Calculated properties

La$_3$SbAs$_2$ (#129), (001) face / r2SCAN+rVV10 / γ$_{surf}$: 0.6 J/m^2
HgCd2Cl6 (P-1) / r2SCAN+D4 / electron density-of-states effective mass: 0.57 m₀ / closest approach in energy of the next band to the lowest conduction band in the vicinity of the CBM: 1.34 eV / minimum directional electron effective mass: 0.51 m₀ / electron effective mass in the heaviest direction: 0.69 m₀ / energy separation to the next conduction band at the CBM: 1.46 eV / density of states effective mass of holes m$_{dh}$: 7.14 m₀
AcCuSi (I41md) / r²SCAN / mass per unit volume: 7.61 g/cm³ / energy relative to competing phases: 26 meV atom⁻¹ / cohesive energy: 4.60 eV per atom / electronic DOS g(E$_F$): 0.47 per eV per atom
KTh$_2$C$_2$Te$_2$ (#12), (20-3) face / r2SCAN+rVV10 / γ$_{surf}$: 0.7 J/m^2
WSe2, doped with 10^20.65 cm⁻³ Nb, grown at 600 °C with anion share 0.6 and 10^−3.5 bar of hydrogen, annealed at 600 °C / our DFT code (r2SCAN) / log₁₀ of the valence-band hole concentration in cm⁻³: 20.65 / acceptor transition level relative to the VBM: 0.0823 eV / base-10 logarithm of the equilibrium solubility in cm⁻³: 20.68 / chemical potential excess over saturation: -0.0122 eV
BaCaMg$_2$Si$_2$ (barium calcium magnesium silicide) (#129), (001) face / PBE / electron work function: 1.6 eV
ilmenite-type ZnTiO$_3$ / HSE06 / theoretical energy gap: 4.9 eV; vs experiment: band gap 3.1 eV
ScSeI (#59) / HSE06 / theoretical smallest direct gap: 2.27 eV
10 µm of 3C-GaN, doped to 2e15 cm⁻³ / Quantum ESPRESSO (PBE) / breakdown voltage: 922 V / log₁₀ of the tunnelling current density J$_t$ at the breakdown voltage: -6.08 A/cm² / drift velocity of electrons at the breakdown electric field: 1.37 10⁷ cm/s
surface of H$_3$C–Si–CH$_2$–Si(NH)(O)–F dimers strained by +1.5% / Quantum ESPRESSO (PBE, equivalent core) / O 1s core-level shift: -0.62 eV / Si 2p CLS (right atom): 3.33 eV
700 °C-grown GaSb + 46% GaAs alloy (anion share 0.59, Be dopant at 10^19.62 atoms/cm³) / our DFT code (r2SCAN) / base-10 logarithm of the equilibrium solubility in cm⁻³: 20.54 / chemical potential excess over saturation: -0.475 eV
TlBiO$_2$(NO$_3$)$_2$ (#13) / r2SCAN+rVV10 / net magnetic moment μ: 0.0 μB per atom
TlInCl6 (P312) / r2SCAN+rVV10 / theoretical energy gap: 2.7 eV
YbAu2 (I4/mmm), (110) surface / r2SCAN+rVV10 / electron work function: 3.5 eV
La$_3$Tl intermetallic (#221), (111) face / PBE / γ$_{surf}$: 0.7 J/m^2
InTiSBr$_5$ (#4) / r2SCAN+rVV10 / mass per unit volume: 4.31 g/cm³ / energy relative to competing phases: 60 meV atom⁻¹ / cohesive energy: 3.40 eV per atom
Ag$_2$Si$_2$O$_5$ (#7) / r²SCAN / mass per unit volume: 4.61 g/cm³ / cohesive energy: 5.28 eV per atom
1T-SnSe$_2$ (#164) / r2SCAN+rVV10 / mean atomic volume: 26 Å^3/atom; vs experiment: volume 25.73 Å³/atom (diffraction)
Ca on 3-plane MgS on InP(110) / PBEsol / log10 of the mid-gap state density: 12.80 per eV and cm² / work of separation W$_{sep}$: 1.20 J/m^2
Cs$_2$BeTiO$_4$ (cesium beryllium titanium oxide) (#216) / DD-r2SCANH with spin-orbit coupling / theoretical energy gap: 7.5 eV
BaAg$_2$Sn$_2$ intermetallic (#139), (101) face / PBE / γ$_{surf}$: 0.6 J/m^2
CdI (cadmium iodide) (#12) / r2SCAN+rVV10 / net magnetic moment μ: 0.0 μB per atom
ErBe2Si2 (I4/mmm) / r²SCAN / formation energy: -0.3 eV per atom
Mo3Ge4Si2 (Pnma), compare: mixture / PBEsol / volume calculated with the PBEsol functional: 14.94 Å^3/atom / PBEsol formation energy: -0.358 eV per atom